First-principles data

DFT (PBEsol) gives trigonal Nb4Ta3Mo2 [P-3m1] (at 2 GPa) a cell volume per atom of 16.8 Å3/atom.
r2SCAN-L gives trigonal SrY2S3 [P-3m1] (started as P-3m1 (form 1)) a cell volume per atom of 22.6 Å3/atom.
HSE06 hybrid DFT gives rhombohedral Rh2CoPtAl4 [R-3m] (+1% biaxial strain in the (0001) plane) (remark: doubtful) a cell volume per atom of 13.4 Å3/atom.
r2SCAN meta-GGA gives SrCaIrAuIn4 [P1] a cell volume per atom of 24.0 Å3/atom.
PET-OMat-S (machine-learned potential) gives triclinic Ag2CdGeTe3S [P1] (P1 order with 67% unlike pairs) a cell volume per atom of 30.6 Å3/atom.
Experiment gives InBi (P4/nmm) a volume of 29.88 Å³/atom (diffraction). DFT (PBEsol) gives tetragonal indium bismuthide [P4/nmm] a cell volume per atom of 29.3 Å3/atom.
PET-OMAD-S (machine-learned potential) predicts that rhombohedral Ge4SnSTe4 [R-3m] (at 1 GPa) has a cell volume per atom of 24.7 Å3/atom.
vdW-DF2 predicts that orthorhombic MoRu5 [Cmmm] has a cell volume per atom of 15.2 Å3/atom.
r2SCAN meta-GGA predicts that monoclinic Ni3AgSn2Bi [Cm] has a cell volume per atom of 17.9 Å3/atom.
DFT (PBEsol) predicts that Ga7N2P2Sb3 [R3m] has a cell volume per atom of 20.9 Å3/atom.
HSE06 hybrid DFT gives monoclinic iron(III) sulfide [P21/m] (remark: doubtful: it relaxed to a cell whose proportions differ from the given one's by over 8%) a cell volume per atom of 15.6 Å3/atom.
DFT (PBEsol) predicts that Sc4Sb2GeP [P-3m1] has a cell volume per atom of 21.7 Å3/atom.